First-principles data

formula & symmetry & system & theory & remark & result & observed \\
\hline
Mo₂VS₄Se₂ & No. 156 & - & sX-LDA & - & largest spin moment on one atom 1.909 μB & - \\
Cs₂MnF₄ & No. 69 & - & mBJ & - & largest spin moment on one atom 4.597 μB & - \\
AmI₃ & No. 176 & - & DFT (r2SCAN) & - & largest spin moment on one atom 6.293 μB & - \\
RbCoO6Br & P312 & on the lattice of RbCoO6I & DFT (r2SCAN) & - & largest spin moment on one atom 0.666 μB & - \\
GdAsO₄ & No. 88 & in the GdTaO₄ lattice & hybrid DFT (HSE06) & - & largest spin moment on one atom 6.959 μB & - \\
BaCu₃O₄ & No. 65 & uniaxially strained by +1.5% along [001] & hybrid DFT (HSE06) & doubtful & largest spin moment on one atom 0.647 μB & - \\
γ-Ni₂SiO₄ & - & uniaxially strained by -1.5% along [111] & WC & - & largest spin moment on one atom 1.594 μB & unstrained Ni2SiO4 (Pnma): ordered moment = 2.08 μB (for Ni, 2 K, neutron powder diffraction) \\
CsGdO₂ & No. 194 & +3% biaxial strain parallel to (0001) & DFT (PBEsol) & - & largest spin moment on one atom 6.772 μB; energy relative to the unstrained cell 20.47 meV/atom; mean in-plane stress, positive in tension 5.816 GPa & - \\
BaCaRuInO₆ & No. 216 & - & MVS & not the ground state & largest spin moment on one atom 2.109 μB & - \\
Mg6MnO8 & Fm-3m & +0.5% uniaxial strain along [001] & PBE0-1/3 & - & largest spin moment on one atom 3.044 μB & - \\
H₄FeO₂Cl₂ & No. 12 & - & B3LYP & - & largest spin moment on one atom 3.637 μB & - \\
C₆H₈Cl₆Cu₂N₄ & No. 2 & -0.8% biaxial strain parallel to (001) & DFT (LDA) & not the ground state & largest spin moment on one atom 0.081 μB & - \\
K₂LiTiCl₆ & No. 164 & - & hybrid DFT (HSE06) & - & largest spin moment on one atom 0.863 μB & - \\
Ba₂MnS₃ & No. 62 & in the Ba₂ZnS₃ lattice & vdW-DF2 & - & largest spin moment on one atom 4.077 μB & unstrained Ba2MnS3 (orthorhombic Pnma): ordered moment = 3.38 μB (single crystal, for Mn, 4 K, single-crystal neutron diffraction) \\
CdFeC₂O₆ & No. 148 & moments aligned ferromagnetically & r2SCAN+rVV10 & - & largest spin moment on one atom 3.583 μB & - \\
CsRbNiI₅ & No. 44 & - & WC & - & largest spin moment on one atom 0.680 μB & - \\
Ca₄NiSe₅ & No. 166 & - & DFT (PBEsol) & - & largest spin moment on one atom 1.182 μB & - \\
MnNb₂O₆ & No. 136 & in the CuNb₂O₆ lattice & TASK & - & largest spin moment on one atom 4.534 μB & - \\
spinel Ni₂GeO₄ & - & - & TASK & - & largest spin moment on one atom 1.721 μB & ordered moment = 2.2 μB (spinel, for Ni, neutron diffraction) \\
Ca₂MnSbO₆ & No. 12 & - & vdW-DF-cx+U & not the ground state & largest spin moment on one atom 3.823 μB & - \\
AmOBr & - & two-dimensional crystal, in-plane εxx = εyy = +2.25% & hybrid DFT (HSE06) & - & largest spin moment on one atom 5.377 μB & - \\
AgMnZnAsTe₄ & No. 82 & in the AgLiMnAsTe₄ lattice & DFT (r2SCAN) & - & largest spin moment on one atom 4.327 μB & - \\
BaIrPtO₆ & No. 149 & - & hybrid DFT (HSE06) & - & largest spin moment on one atom 1.459 μB & - \\
Li₂YbErF₈ & No. 82 & - & DFT (r2SCAN) & 4f moments left out & largest spin moment on one atom 2.926 μB & - \\
zircon-type ErPO₄ & - & - & OFR2 & - & largest spin moment on one atom 2.863 μB & - \\
CuMnGaS₃ & No. 1 & up-up-down-down magnetic structure & mBEEF & - & largest spin moment on one atom 4.354 μB; energy relative to the parallel start -4.554 meV per Mn atom & - \\
Sr₂CaCoS₆ & No. 14 & in the Sr₂CaIrS₆ lattice & r2SCAN+rVV10 & - & largest spin moment on one atom 1.106 μB & - \\
TiTe₅ & No. 65 & - & PBEsol+SOC & - & largest spin moment on one atom 0.696 μB; largest orbital moment on one atom, in size 0.021 μB & - \\
MgMnMo₂O₈ & No. 3 & ε_biax = +1% in the (010) plane, all other strains zero & mBJ & - & largest spin moment on one atom 4.466 μB & - \\
HfTa2TiO8 & P2/m & - & hybrid DFT (HSE06) & - & largest spin moment on one atom 0.915 μB & - \\
PdNO₂F₆ & No. 65 & - & HSE06+D3(BJ) & - & largest spin moment on one atom 0.483 μB & - \\
Mg₂MnTeO₆ & No. 1 & parallel spins & DFT (PBEsol) & - & largest spin moment on one atom 4.369 μB & - \\